At the DD-RSH-CAM level, BaReF6 [No. 148] shows a computed energy gap of 9.0 eV. According to HSE06, Sr2YInAg2Se6 [No. 8] has a computed energy gap of 1.3 eV. At the HSE06 level, PbGe4Si [No. 156] shows a computed energy gap of 0.0 eV. According to HSE06, YNi2Si2 [I4/mmm] has a computed energy gap of 0.0 eV. At the HSE06 level, Li6SbAs [P-6m2] (1 + 1 superlattice) shows a computed energy gap of 0.9 eV. According to r2SCAN, NaTe [No. 194] has a computed energy gap of 0.5 eV. According to OFR2, InSc3Ag2 [P4/mmm] has a computed energy gap of 0.0 eV. At the vdW-DF2 level, Sb4S5 [P21] shows a computed energy gap of 1.5 eV. At the LDA level, CaYAg2Ga4 [No. 38] shows a computed energy gap of 0.0 eV. At the HSE06 level, Te [No. 221] shows a computed energy gap of 0.0 eV. In experiments on Te (P3121), the band gap is 0.33 eV (0 K, direct). According to HISS, YVOSe2 [C2/m] (remark: doubtful) has a computed energy gap of 1.0 eV. At the HSE06 level, SrCaPt3Zn [R3m] (at 5 GPa) shows a computed energy gap of 0.0 eV. At the PBEsol level, SrMgZnSi2 [No. 119] (using the SrAgZnSi2 cell parameters) shows a computed energy gap of 0.0 eV. According to LDA, In5N3As2 [No. 166] has a computed energy gap of 0.0 eV. At the mBJ level, YAuO2 [No. 166] shows a computed energy gap of 3.3 eV. At the HSE12s level, In2Sc3N5 [C2/m] shows a computed energy gap of 2.5 eV. According to TPSS, Ca2Rh3As [No. 166] (-1% isotropic strain within the (0001) plane) has a computed energy gap of 0.0 eV. According to HSE06, CdZn2SSe2 [I-4m2] has a computed energy gap of 2.1 eV. At the HSE06 level, Ta [Im-3m] (+6.75% shear strain between [110] and [001]) shows a computed energy gap of 0.0 eV. In experiments on unstrained Ta (Im-3m), the band gap is 0 eV (a metal, no gap). According to r²SCAN+D3(BJ), hexagonal GaTe [No. 194] (+2.4% strain along [1-100], no Poisson relaxation) has a computed energy gap of 0.5 eV. Experiment gives GaTe (P63/mmc) a smallest direct gap of 1.45 eV (film, optical transmission). According to PBEsol, HfW [P21/m] has a computed energy gap of 0.0 eV. At the M06 level, Zn2Cd3SSe4 [Imm2] (-0.75% biaxial strain in the (001) plane) (remark: doubtful: the k-mesh, or the interpolation on it, may be too coarse) shows a computed energy gap of 2.3 eV. According to PBEsol+SOC, In2MnZnF6 [No. 225] (-2% isotropic strain within the (110) plane) has a computed energy gap of 1.5 eV. According to HSEsol, MoTeS4 [No. 10] has a computed energy gap of 0.0 eV.